## Ca2O4Sn (space group Pbam), at 6 GPa
HSE06 results
volume: 12.5 Å³ per atom
experiment: Ca2O4Sn (Pbam) at ambient pressure: volume = 13.02 Å³/atom (diffraction)

## Al2In2N3Sb (space group Pm)
LDA results
volume: 16.2 Å³ per atom

## Ca2Rh3Mg (space group R-3m)
HSE06 results
volume: 18.5 Å³ per atom

## Ag2Al2STe3 (space group C2), at 1.5 GPa
r2SCAN results
volume: 27.3 Å³ per atom

## Al7As5Sb2 (space group R3m), at 1.5 GPa
HISS results
volume: 23.9 Å³ per atom

## Cl4CsOV (space group C2)
WC results
volume: 28.2 Å³ per atom

## AlIn3Sb4 (space group Amm2)
HSE06 results
volume: 33.5 Å³ per atom

## HfZrNbTe6 (space group P3m1), -1.6% biaxial strain in the (0001) plane
rVV10 results
volume: 29.5 Å³ per atom

## Al2In3N4Sb (space group R3m)
PBEsol results
volume: 16.1 Å³ per atom

## Cd3SSe2 (space group P3m1)
r2SCAN results
volume: 27.7 Å³ per atom

## VRh2Ag (space group Ama2)
PBEsol results
volume: 14.0 Å³ per atom

## Ge2BiSbSe6 (space group R3)
r2SCAN+rVV10 results
volume: 27.3 Å³ per atom

## wurtzite CdO
r2SCAN results
volume: 16.2 Å³ per atom
experiment: CdO (Fm-3m): volume = 12.95 Å³/atom (diffraction)

## BiO4Ta (space group P2/c)
MACE-MPA-0 (machine-learned potential) results
volume: 14.0 Å³ per atom
experiment: BiO4Ta (Pnna): volume = 13.72 Å³/atom (diffraction)

## Cu2STe (space group R3m)
PBEsol results
volume: 20.1 Å³ per atom

## zinc-blende GaP (space group F-43m)
PET-OMAD-S (machine-learned potential) results
volume: 20.1 Å³ per atom
experiment: volume = 20.24 Å³/atom (diffraction)

## Al2Be2NP5Si2 (space group P1), uniaxial [100] strain of -3.6%
PBEsol results
volume: 15.5 Å³ per atom

## La2O3Y (space group P-3m1)
PBEsol results
volume: 15.5 Å³ per atom

## cubic S2Ti (space group Fd-3m), biaxial ε∥ = -2.25%, (110) plane
HSE06 results
volume: 18.9 Å³ per atom
experiment: unstrained S2Ti (C2/m): volume = 39.12 Å³/atom (diffraction)

## Ag3C6Li2Na (space group R32)
r2SCAN+D3(BJ)-ATM+SOC results
volume: 17.5 Å³ per atom

## wurtz-stannite Cu2S4SiZn
SevenNet-l3i5 (machine-learned potential) results
volume: 18.3 Å³ per atom
experiment: volume = 18.26 Å³/atom (296 K, diffraction)

## OSc3Si (space group Pm-3m)
PBEsol results
volume: 15.5 Å³ per atom

## BaCuGe2Ru (space group I-4m2)
HSE06 results
volume: 21.3 Å³ per atom

## Ca2OSe (space group I-42d)
r2SCAN results
volume: 21.8 Å³ per atom